Computed values

DFT-r2SCAN predicts that the (11-24) surface of In2TeSe (P-6m2) has a surface energy of 0.47 J/m². DFT-r2SCAN predicts that tetragonal ZrCu₂Al₅ (I4/mmm, #139) has a ΔH_f of -0.37 eV/atom. DFT-r2SCAN gives hexagonal HoY₃ (101̄1) (P6₃/mmc, #194) a surface energy of 1.13 J/m². the spin-polarised Bethe-Salpeter equation (on G0W0's levels from HSE06) predicts that trigonal FeGa₂S₄ has a lowest d-d exciton energy (BSE) of 0.56 eV. r²SCAN+rVV10 gives RuVTe3 (P21/m) a theoretical density of 7.03 g cm⁻³, an energy relative to the most stable decomposition products of 256 meV/atom, a cohesion energy of 4.07 eV/atom and a D(E_F) of 0.40 per eV per atom. DFT-r2SCAN predicts that triclinic Ag₁₈PdN₆Se₅O₁₈ (P1, #1) has a shear modulus μ of 11 GPa and a modulus of elasticity of 32 GPa. DFT-r2SCAN predicts that cubic Ta₄Ni₂N (Fd3̄m, #227) has a particle elongation (Gibbs–Wulff construction) of 1, a flatness of the crystal's equilibrium form of 1, an average surface energy of the equilibrium crystal shape of 2.991 J/m², a formation energy E_f of 5 nm NPs of -0.366 eV/atom and a Wadell sphericity of the Wulff polyhedron of 0.98. the study of adsorption in HSE06 (starting from r²SCAN's structures) predicts that the (110) surface of Heusler Ru2NbGa (Fm-3m) has a HSE06 adsorption energy of CO of -2.33 eV. DFT-r2SCAN predicts that cubic In₃₁ZrN₃₂ (Pm3̄m, #221) has a theoretical density of 8.38 g cm⁻³, an energy relative to the most stable decomposition products of 174 meV/atom, a cohesion energy of 3.63 eV/atom and a D(E_F) of 0.04 per eV per atom. r²SCAN+rVV10 gives monoclinic AuRhTe₄ (1 1 1) (C2/m, #12) a workfunction of 4.80 eV. an optimally tuned hybrid with spin-orbit coupling predicts that tetragonal LaZn₂PN₄ (I4̄2m, #121) has a computed electronic band gap of 3.32 eV. DFT-r2SCAN predicts that Ni4SiP (Pnma) has a ΔH_f of -0.51 eV/atom. In the lab, BAsO4 (tetragonal, I-4) shows a refractive index of 1.68 (at 589 nm). r²SCAN, of the electrons alone, at long wavelengths predicts that quartz-type BAsO₄ (P3₁21, #152) has a linear birefringence of 0.036 and a n of 1.752. RPA, on RPBE's structures gives hexagonal WRu₇ (0001) (P6̄m2, #187) a CO adsorption energy E_ads calculated within the random-phase approximation (RPA) of -1.63 eV. DFT-r2SCAN gives trigonal AlIr₂O₆ (P321, #150) a V/N of 9.9 Å³ per atom. DFT-r2SCAN predicts that orthorhombic ZrTi₂S (Cmcm, #63) has a theoretical density of 5.53 g cm⁻³, an energy relative to the most stable decomposition products of -40 meV/atom and a D(E_F) of 0.63 per eV per atom. DFT-HSE06 predicts that orthorhombic Zn₃TeS₂ (Imm2, #44) has a computed electronic band gap of 2.10 eV. DFT-HSE06 predicts that monoclinic Sr₅Si₂N₆ (C2/c, #15) has a computed E_g (direct) of 2.64 eV and a computed E_g (with SOC) of 2.48 eV. PET-MAD, by classical dynamics predicts that monoclinic Ca₂ZnGe (P2₁/m, #11) (element: Zn, temperature: 900, vacancies: 2) (remark: an upper limit) has a base-10 logarithm of the zinc tracer diffusivity D* (or its upper bound) at 900 K and 2% vacancies on the Zn sublattice, by MD using a universal MLIP of -8.15 cm²/s and a base-10 logarithm of the zinc ion conductivity (or its upper limit) at 900 K with 2% vacancies on the zinc sublattice from molecular dynamics using a universal machine-learning potential of -3.26 S/cm. Experiment gives TiSi (Pnma) a formation enthalpy of -39.2 kcal/mol (orthorhombic). DFT-PBEsol gives FeB-type TiSi a ΔH_f of -0.85 eV/atom. r²SCAN+U gives orthorhombic ZnMn₁₁O₁₆ (C222, #21) a theoretical density of 4.90 g cm⁻³ and an energy relative to the most stable decomposition products of 0 meV/atom. Experimentally, BaCuScS3 (Cmcm) has a band gap of 2.06 eV (powder, diffuse reflection spectroscopy). DFT-HSE06 gives orthorhombic BaCuScS₃ (Cmcm, #63) a computed E_g (direct) of 2.00 eV. DFT-r2SCAN predicts that tetragonal BaCu₂As₂ (I4/mmm, #139) has a magnetic moment per atom of 0.00 Bohr magnetons per atom. DFT-HSE06 gives triclinic Cs₂₄Cr₇O₂₄(AsO₄) (P1, #1) a ΔH_f of -1.68 eV/atom.